Computed values

We ran AM05 on PbZn2O3 [Immm] and found that its conduction-band effective mass is 0.88 m₀.

When C7H8Se [#4] (at 0.5 GPa) is calculated with HSE06+D3(BJ), the V/N is 10.1 Å3/atom.

When Si7C5Ge2 [#160] (at 1 GPa) is calculated with rVV10, the V/N is 13.8 Å3/atom.

As measured, unstrained GeSe2 (P21/c) has a band gap of 2.74 eV (at an unstated temperature). We ran LDA on GeSe2 [#92] (+4.5% shear strain between [100] and [001]) and found that its calculated lowest direct bandgap is 1.010 eV.

We ran MS0 on Mo5Fe [#12] and found that its density of states N(E) averaged over approximately E_F ± 0.2 eV is 0.732 states/eV per atom, its spin polarization near E_F is 16.13 % and its largest local magnetic moment (spin contribution) is 2.273 μ_B.

When B2 UAs is calculated with LDA, the net magnetization is 1.16 μB/atom.

We ran SevenNet-0 (machine-learned potential) on ordered Ta3Al0.5Ga0.5 [#115] and found that its lowest Γ-point phonon frequency excluding acoustic modes (imaginary reported as negative) is 54.92 1/cm.

We ran PBEsol on Ba2TlPCl2 [#187] (+4.5% biaxial strain in the (0001) plane, other dimensions held) and found that its conduction-band effective mass is 0.34 m₀.